crystal & space group & case & theory & remark & calculated direct gap E_g,dir [eV] & expt. \\
\hline
ordered Sn0.5Ge0.5Te & Cm & - & PBEsol & - & 0.235 & - \\
Cd2ZnTe3 & P3m1 & -1.2% biaxial strain in the (0001) plane & PBEsol & - & 0.627 & - \\
Si2GeO6 & C2 & +0.8% biaxial strain in the (001) plane & r2SCAN & - & 5.651 & - \\
cristobalite-type boron phosphate & - & - & HSE06@PBE & - & 9.627 & - \\
tetragonal perovskite lead titanate & - & +1% isotropic strain within the (001) plane & r2SCANh & - & 4.014 & - \\
Al5P3As2 & R3m & - & HSEsol & - & 2.989 & - \\
Mg6Se5Te & P3m1 & - & HSE06 & - & 2.424 & - \\
GeSe & - & sheet & HSEsol & - & 1.343 & - \\
antifluorite lithium telluride & - & - & HSE06@PBE & - & 4.035 & - \\
GeO4Ti & P63 & - & HSE06 & - & 6.123 & - \\
BiSb3Te6 & - & two-dimensional (2D) nanosheet & HSE06 & - & 1.284 & - \\
Ba3HfO9Ti2 & P4/mmm & +6.75% shear, axes [100] and [001] & HSE06 & - & 3.006 & - \\
ordered InSe0.5S0.5 & P-6m2 & - & GW (G0W0@PBE) & - & 1.096 & - \\
Mo2SSe2Te & P3m1 & ε_biax = +1.5% in the (0001) plane, all other strains zero & GW (G0W0@LDA) & doubtful & 1.637 & - \\
SnSi7C8 & Cm & -4.5% uniaxial strain along [001] & PBE & - & 1.431 & - \\
AsB4N3 & Amm2 & - & vdW-DF-cx & - & 0.458 & - \\
Ga3SSe2 & - & two-dimensional (2D) nanosheet, +3% in-plane biaxial strain & PBE & - & 1.473 & - \\
AlH6La & R-3m & -0.5% isotropic strain within the (0001) plane & GW (G0W0@PBE) & - & 4.606 & - \\
Ge4S2SeTe & Pm & +2% isotropic strain within the (001) plane & PBE0@PBE & - & 1.901 & - \\
AsBaFZn & P4/nmm & in the BaZnPF lattice & LAK & - & 0.896 & - \\
InAlPSb & Pmm2 & +1.5% biaxial strain in the (010) plane & GW (G0W0@PBE) & - & 0.756 & - \\
orthorhombic perovskite barium titanate & - & under uniaxial strain of +1.5% in the [010] direction & r2SCAN0 & - & 5.296 & unstrained BaTiO3 (tetragonal, P4mm): smallest direct gap = 3.05 eV (single crystal, 298 K, from k^2 extrapolation, optical absorption edge) \\
titanium dioxide-II & Pbcn & +3% isotropic strain within the (010) plane & HSE06 & - & 3.664 & unstrained TiO2 (anatase, I41/amd): smallest direct gap = 3.98 eV (experiment quoted from earlier work) \\
AlGaO3 & R3c & -2% isotropic strain within the (11-20) plane & r2SCAN+D4 & - & 4.961 & AlGaO3 (alloy, R-3c): band gap = 6.45 eV (film, XPS energy-loss onset) \\
Ge4S7Se & P3m1 & on the lattice of Sn4S7Se & PBE+D3(BJ) & - & 0.234 & - \\
HfO8TiZr2 & Pmm2 & - & GW (G0W0@PBEsol) & - & 3.954 & - \\
defect chalcopyrite mercury thiogallate & - & - & HSE06@PBE & - & 2.620 & smallest direct gap = 2.84 eV (thiogallate, 300 K, optical) \\
ordered ZnS0.5Se0.5 & P3m1 & - & PBEsol0 & - & 3.047 & - \\
MgZn2O3 & P3m1 & P3m1 order with 17% unlike pairs & PBE & - & 1.186 & MgZn2O3 (alloy, P63mc): band gap = 3.99 eV (film, optical transmission) \\
Ga2In2SeTe3 & Fmm2 & +1.5% isotropic strain within the (100) plane & PBE & - & 0.461 & - \\
S4SnTi & P-3m1 & -0.8% isotropic strain within the (0001) plane & HSE06 & - & 1.326 & - \\
CdZnTe2 & P3m1 & at 3 GPa & HSE06@PBE & - & 1.769 & - \\